| compound | symmetry | method | remark | bulk elastic modulus [GPa] | experiment |
|---|---|---|---|---|---|
| ordered ZrMo<sub>0.5</sub>W<sub>0.5</sub>Fe<sub>4</sub> | P3m1 | PET-OMat-S (machine-learned potential) | - | 108 | - |
| In4GaAlN6 | P3m1 | GFN1-xTB (tight binding) | - | 82 | - |
| rhombohedral barium metatitanate | - | rigid-ion Morse (force field) | doubtful | 163 | bulk modulus 124 GPa (rhombohedral perovskite, 175 K, high-pressure neutron powder diffraction) |
| Zr | Fm-3m | SevenNet-0 (machine-learned potential) | - | 90 | Zr (hcp, P63/mmc): bulk modulus 89.8 GPa (polycrystal, 298 K) |
| GaAl<sub>2</sub>LuO<sub>6</sub> | R3 | MACE-MPA-0 (machine-learned potential) | - | 192 | - |
| ordered Nb<sub>0.5</sub>Ta<sub>0.5</sub>C | P4/mmm | MACE-MPA-0 (machine-learned potential) | - | 362 | - |
| Zr2CoCu | Pm | SevenNet-l3i5 (machine-learned potential) | - | 115 | - |
| BaTi2SnO6 | Fm-3m | MACE-MPA-0 (machine-learned potential) | - | 176 | - |